DFT results

PW91 gives MgCu2 Laves phase (pressurized to 5 GPa) a DOS within ~0.2 eV of EF of 0.409 states/eV per atom.
DFT-PBEsol gives GaAlP2 (No. 156) (remark: without LO-TO splitting) a highest Γ-point phonon frequency of 436 cm^-1.
MACE-MPA-0 (machine-learned potential) gives an ultrathin sheet of InBiPCl an average two-dimensional elastic modulus E2D of 24.18 N/m.
DFT-PBE gives GeSiCSn (No. 156) (biaxially strained by +2.4% in the (0001) plane, cell otherwise fixed) an average nearest-neighbor distance of 2.221 Å, a minimum first-shell distance around C of 1.905 Å and a distance from C to its farthest first-shell neighbor of 2.329 Å.
DFT (LDA) gives AgLaO2 (No. 166) (remark: doubtful) an orientationally averaged effective hole mass (harmonic average) of 0.956 m0.
DFT-PBEsol predicts that Hf2Mo2CN3 (No. 187) (-1.5% [11-20] uniaxial strain) has a volume of 11 Å³ per atom.
DFT-PBEsol predicts that PbSbS2Br (No. 12) has an electron band mass of 0.31 m0.
DFT-r2SCAN predicts that La3Mg (No. 221) has a formation energy per atom of 0.0 eV atom⁻¹.
DFT-PBE gives MgCd2Zn3O6 (C222) (+0.5% biaxial strain in the (010) plane) a lattice parameter a of 4.824 Å, a cell length b of 14.23 Å, a c of 4.819 Å, a D_calc of 5.433 g/cm^3, an average nearest-neighbor distance of 2.042 Å and a minimum first-shell distance around Zn of 2.016 Å.
DFT-PBEsol gives CSi7 (R3) (-0.5% uniaxial strain along [11-20]) a volume of 16 Å³ per atom.
r²SCAN+rVV10 predicts that Ge2ZrTiO6 (No. 107) has an orientationally averaged effective hole mass (harmonic average) of 0.655 m0.
Stillinger-Weber (force field) predicts that 4H-zinc monosulfide (No. 186) (-1.5% isotropic strain within the (0001) plane) has a volume of 20 Å³ per atom. As measured, unstrained ZnS (4-layer polytype, P63mc) has a volume of 19.81 Å³/atom (diffraction).
DFT-PBE predicts that Cu3Ag3Sn2 (P4mm) (-1.5% biaxial strain in the (001) plane) has a DOS within ~0.2 eV of EF of 0.290 states/eV per atom and a ⟨σ∥⟩ (tension positive) of -0.998 GPa.
PET-OMat-S (machine-learned potential) gives zinc tin trioxide (No. 12) a volume of 13 Å³ per atom.
HSE03 predicts that Bi2Sb2Se3Te3 (Cm) (remark: doubtful: the step to a band edge, which was taken from another method's bands, may not hold here) has a computed direct gap Eg,dir of 0.309 eV.
HSEsol gives 1T-hafnium(IV) selenide (No. 164) (-3% isotropic strain within the (0001) plane) (remark: doubtful: the step to a band edge, which was taken from another method's bands, may not hold here) a computed direct gap Eg,dir of 1.619 eV. In experiments on unstrained HfSe2 (1T, P-3m1), the smallest direct gap is 2.02 eV (reflectivity).
DFT-PBE predicts that GeSn5N8 (No. 82) has a volume of 15 Å³ per atom.
DFT-PBE predicts that ScInN2 (No. 123) has an elastic tensor component C33 of 260.2 GPa and an elastic tensor component C44 of 124.6 GPa.
PET-MAD-S 1.6 (machine-learned potential) gives calcium titanium trioxide (No. 99) (remark: doubtful: it relaxed to a cell whose proportions differ from the given one's by over 8%) a volume of 12 Å³ per atom. As measured, CaTiO3 (Pnma) has a volume of 11.18 Å³/atom (298 K, diffraction).
DFT-PBEsol gives Ba2TaSnO6 (No. 123) (+4.5% isotropic strain within the (001) plane) (remark: doubtful) a DOS within ~0.4 eV of EF of 0.178 states/eV per atom and a ΔE vs. the undeformed cell of 52.93 meV/atom.
MACE-MPA-0 (machine-learned potential) gives La3Ga2Al2Cl (Cm) a shear modulus (VRH average) of 38.29 GPa and a Young's modulus E in the Hill approximation of 93.46 GPa.
DFT (LDA) gives Hf3SnO8 (No. 215) an orientationally averaged effective hole mass (harmonic average) of 1.557 m0.
DFT-r2SCAN gives rhodochrosite (manganous carbonate) a net spin moment of 0.0 μ_B/atom.
DFT-PBEsol gives Si2C3 (No. 119) (+2.4% [001] uniaxial strain) an orientationally averaged effective hole mass (harmonic average) of 0.538 m0, a ΔE vs. the undeformed cell of 7.043 meV/atom and a uniaxial normal stress (compression negative) of 10.38 GPa.